| formula | space group | theory | result | expt. |
|---|---|---|---|---|
| monoclinic zirconium titanate | C2/m | DFT-HSE06 | calculated minimum direct band gap 5.02 eV; calculated band gap including spin-orbit coupling 4.74 eV | ZrTiO4 (alloy, Pbcn): band gap = 3.65 eV (diffuse reflectance at room temperature) |
| orthorhombic Cl$_{8}$Pb$_{2}$SnSr | Pmmm | DFT-HSE06 | calculated minimum direct band gap 4.26 eV; calculated band gap including spin-orbit coupling 3.45 eV; calculated E$_{g}$^dir (with SOC) 3.78 eV | - |
| Na4LiFeF8 | Cmmm | DFT-HSE06 | calculated minimum direct band gap 5.94 eV | - |
| orthorhombic C$_{3}$H$_{8}$N$_{2}$O$_{6}$Zn | P2$_{1}$2$_{1}$2$_{1}$ | DFT-HSE06 | calculated minimum direct band gap 6.36 eV; calculated band gap including spin-orbit coupling 6.31 eV | - |